HSEsol run on Al2Ga2Bi2O9 (space group Pbam) finished: calculated band gap = 4.02 eV
HSE06 hybrid DFT run on Be2GeSiAs4 (space group I-4) finished: calculated band gap = 1.25 eV
HSE06 hybrid DFT run on IrCoGd2B4 (space group P2_1/m) finished: calculated band gap = 0.53 eV
DFT (PBEsol) run on Ta2PbO6 (space group Pnma) finished: calculated band gap = 2.61 eV
HSE06 hybrid DFT run on TlRbCsAsTe3 (space group P2_13) finished: calculated band gap = 1.84 eV
HSE06 hybrid DFT run on BaSrZr2SeS5 (space group Pmc21) finished: calculated band gap = 1.81 eV
r²SCANh run on LaNF2 (space group Immm) finished: calculated band gap = 2.23 eV
HSE06 hybrid DFT run on IrPS (space group P2_13) finished: calculated band gap = 2.68 eV
DD-RSH-CAM with spin-orbit coupling run on Ti4BeZn3Cs8O16 (space group P1) finished: calculated band gap = 7.41 eV
HSE06 hybrid DFT run on SnGaInZnO6 (space group R3) finished: calculated band gap = 3.28 eV
DD-r²SCANH with spin-orbit coupling run on AlAs (space group Pbam) finished: calculated band gap = 2.48 eV [measured: AlAs (phase not stated): band gap = 2.24 eV (4.2 K)]
r²SCAN+rVV10 run on Au2Pd4Ag4Po4Te7 (space group P-3m1) finished: calculated band gap = 0.00 eV
HSE06 hybrid DFT run on SbBrF2 (space group P2_1/c) finished: calculated band gap = 4.98 eV
HSE06 hybrid DFT run on ordered Ga1.5Al0.5O3 (space group R-3) finished: calculated band gap = 5.21 eV [measured: Ga1.5Al0.5O3 (alloy, monoclinic beta, C2/m): band gap = 5.15 eV (film, XPS energy loss onset)]
r2SCAN meta-GGA run on Pd3Si2 (space group P2_1/m) finished: calculated band gap = 0.00 eV
r2SCAN meta-GGA run on Nb6HfBaK3Rb3O21 (space group P1) finished: calculated band gap = 2.72 eV